Computed values

At the PBEsol level, Mn3Si (space group P63/mmc, no. 194) (keeping the Mn3Ge lattice) shows an electronic DOS in a window of about ±0.2 eV centered on the Fermi energy of 1.238 states/eV per atom, an electron spin polarization in an energy window around EF of 41.62 %, a highest spin magnetic moment among all atomic sites of 1.495 μ_B, a magnetocrystalline anisotropy energy (MAE, easy axis positive) of -0.161 meV atom⁻¹, a MCA energy density (+ easy axis, − easy plane) of -2.247 MJ/m³ and an orbital part of the moment on the most strongly magnetic element of 0.015 μ_B. In experiments on unstrained Mn3Si (Fm-3m), the ordered moment is 1.72 μB (single crystal, for Mn, single-crystal neutron diffraction).
At the PBEsol level, NiCu6 (space group C2/m, no. 12) (uniaxial strain ∥ [010]: -1.5%) shows an electronic DOS in a window of about ±0.2 eV centered on the Fermi energy of 0.429 states/eV per atom, a total energy per atom referenced to zero strain of 1.359 meV atom⁻¹ and a uniaxial stress (tension positive) of -2.858 GPa.
According to HSE06, RuNi5 (space group Amm2, no. 38) (+1.2% (010) biaxial strain) has an electronic DOS in a window of about ±0.2 eV centered on the Fermi energy of 0.343 states/eV per atom, an electron spin polarization in an energy window around EF of -29.78 % and a highest spin magnetic moment among all atomic sites of 1.662 μ_B.
At the PBEsol level, Mn2NbB4 (space group Immm) shows an electronic DOS in a window of about ±0.2 eV centered on the Fermi energy of 0.364 states/eV per atom, an electron spin polarization in an energy window around EF of -19.92 % and a highest spin magnetic moment among all atomic sites of 1.808 μ_B.
At the MS2 level, PtCu3 (space group P4/nmm, no. 129) (+2.4% (001) biaxial strain) shows an electronic DOS in a window of about ±0.2 eV centered on the Fermi energy of 0.480 states/eV per atom.
At the BEEF-vdW level, FePtNi4 (space group C2/m, no. 12) (applied [001]–[010] shear of +1.8%) shows an electronic DOS in a window of about ±0.2 eV centered on the Fermi energy of 0.810 states/eV per atom, an electron spin polarization in an energy window around EF of -60.46 % and a highest spin magnetic moment among all atomic sites of 2.852 μ_B.
At the LDA level, Ti2ZnN (space group P63/mmc) shows an electronic DOS in a window of about ±0.2 eV centered on the Fermi energy of 0.567 states/eV per atom.
At the r2SCAN level, Fe6Co2MnNi (space group P4mm, no. 99) shows an electronic DOS in a window of about ±0.2 eV centered on the Fermi energy of 0.468 states/eV per atom, an electron spin polarization in an energy window around EF of -42.15 % and a highest spin magnetic moment among all atomic sites of 3.112 μ_B.
At the HSE06 level, Hf2NbSe3Te3 (space group P3m1, no. 156) (-2% (0001) biaxial strain) shows an electronic DOS in a window of about ±0.2 eV centered on the Fermi energy of 0.311 states/eV per atom.
According to mBEEF, TiPt2Se3Te3 (space group P3m1) has an electronic DOS in a window of about ±0.2 eV centered on the Fermi energy of 0.332 states/eV per atom.
At the LDA level, Au4Cu4Ge (space group I4/mmm, no. 139) shows an electronic DOS in a window of about ±0.2 eV centered on the Fermi energy of 0.293 states/eV per atom.
According to LDA+SOC, Cu3Ni (space group P4/mmm, no. 123) has an electronic DOS in a window of about ±0.2 eV centered on the Fermi energy of 0.573 states/eV per atom.
According to TM, A15 V3Ge has an electronic DOS in a window of about ±0.2 eV centered on the Fermi energy of 1.478 states/eV per atom.
According to PBEsol, Ga4NAs2Sb (space group R3m, no. 160) has an electronic DOS in a window of about ±0.2 eV centered on the Fermi energy of 0.087 states/eV per atom.
According to HSE12s, TiCoPtCu (space group Pmmm) (at 6 GPa) has an electronic DOS in a window of about ±0.2 eV centered on the Fermi energy of 0.213 states/eV per atom and an average band velocity magnitude at EF of 4.757 10⁵ m/s.
At the PBEsol level, Cs2RbNbOF5 (space group I4mm) (-1% biaxial strain in the (100) plane) shows an electronic DOS in a window of about ±0.2 eV centered on the Fermi energy of 0.546 states/eV per atom, a total energy per atom referenced to zero strain of 0.896 meV atom⁻¹ and an average of the two in-plane principal stresses (tension taken as positive) of -0.525 GPa.
According to LDA, Ta2SiSeTe (space group P3m1) (-1% uniaxial strain along [1-100]) has an electronic DOS in a window of about ±0.2 eV centered on the Fermi energy of 0.269 states/eV per atom.
According to r2SCAN, LaPt2Ge2 (space group P4/nmm) has an electronic DOS in a window of about ±0.2 eV centered on the Fermi energy of 0.502 states/eV per atom.
At the HSE06 level, NbRh2 (space group Fd-3m, no. 227) (keeping the NbCo2 lattice) shows an electronic DOS in a window of about ±0.2 eV centered on the Fermi energy of 0.802 states/eV per atom, a GH of 210.2 GPa, a VRH Young's modulus of 568.5 GPa, an elastic constant C11 of 849.2 GPa, an elastic constant C12 of 536.9 GPa and an elastic constant C44 of 256.5 GPa.
At the PBEsol level, Nb3Pt2 (space group P63/mmc) (on the lattice of Mo3Pt2) shows an electronic DOS in a window of about ±0.2 eV centered on the Fermi energy of 0.803 states/eV per atom.
According to PBEsol, Ta4IrZn3 (space group Pmmm, no. 47) (keeping the Hf4IrZn3 lattice) has an electronic DOS in a window of about ±0.2 eV centered on the Fermi energy of 1.012 states/eV per atom.
At the PBEsol+SOC level, Sr2CoGe (space group R3m, no. 160) (uniaxial strain ∥ [0001]: +2%) shows an electronic DOS in a window of about ±0.2 eV centered on the Fermi energy of 1.018 states/eV per atom, a total energy per atom referenced to zero strain of 1.292 meV atom⁻¹ and a uniaxial stress (tension positive) of 0.701 GPa.
At the r2SCAN level, LaW2SiGeC (space group P4mm, no. 99) (keeping the LaCr2SiGeC lattice) shows an electronic DOS in a window of about ±0.2 eV centered on the Fermi energy of 0.471 states/eV per atom, a GH of 133.6 GPa, a VRH Young's modulus of 339.5 GPa, an elastic constant C11 of 523.1 GPa, an elastic constant C12 of 145.6 GPa and an elastic constant C13 of 160.1 GPa.
At the vdW-DF2 level, Ti3Sn (space group Pm-3m, no. 221) (ε_biax = +1.6% in the (001) plane, all other strains zero) (remark: doubtful: the average over energy may be far from the value at the Fermi level itself, and can even change the other way) shows an electronic DOS in a window of about ±0.2 eV centered on the Fermi energy of 1.709 states/eV per atom.
At the optPBE-vdW level, Ta3VCo2 (space group Fmm2) (+0.5% uniaxial strain along [001]) shows an electronic DOS in a window of about ±0.2 eV centered on the Fermi energy of 0.956 states/eV per atom, a total energy per atom referenced to zero strain of 0.191 meV atom⁻¹ and a uniaxial stress (tension positive) of 0.863 GPa.
According to r2SCAN+SOC, TiIrRhGa (space group I-4m2) has an electronic DOS in a window of about ±0.2 eV centered on the Fermi energy of 0.260 states/eV per atom and an average band velocity magnitude at EF of 6.757 10⁵ m/s.
At the TPSS level, Pt2TeSe (space group P4/mmm, no. 123) shows an electronic DOS in a window of about ±0.2 eV centered on the Fermi energy of 0.535 states/eV per atom and an average band velocity magnitude at EF of 10.51 10⁵ m/s.
At the PBEsol level, Zn2GeVAs4 (space group I-42m, no. 121) (remark: not the ground state) shows an electronic DOS in a window of about ±0.2 eV centered on the Fermi energy of 0.258 states/eV per atom, an electron spin polarization in an energy window around EF of 86.70 % and a highest spin magnetic moment among all atomic sites of 1.033 μ_B.
According to PBEsol, Fe3Co (space group Immm, no. 71) (ε_biax = +4.5% in the (010) plane, all other strains zero) has an electronic DOS in a window of about ±0.2 eV centered on the Fermi energy of 0.494 states/eV per atom, an average band velocity magnitude at EF of 4.479 10⁵ m/s, an electron spin polarization in an energy window around EF of -27.79 %, a highest spin magnetic moment among all atomic sites of 2.742 μ_B, a total energy per atom referenced to zero strain of 60.87 meV atom⁻¹ and an average of the two in-plane principal stresses (tension taken as positive) of 17.48 GPa.
According to PBEsol, La4Al2O (space group I4/mmm, no. 139) has an electronic DOS in a window of about ±0.2 eV centered on the Fermi energy of 0.960 states/eV per atom, a GH of 13.33 GPa, a VRH Young's modulus of 37.07 GPa, an elastic constant C11 of 113.0 GPa, an elastic constant C12 of 33.88 GPa and an elastic constant C13 of 38.46 GPa.
At the LDA level, ZrPtAl (space group P-62m, no. 189) shows an electronic DOS in a window of about ±0.2 eV centered on the Fermi energy of 0.447 states/eV per atom.
According to EV93, Hg5S2SeTe2 (space group C2/m, no. 12) has an electronic DOS in a window of about ±0.2 eV centered on the Fermi energy of 0.391 states/eV per atom.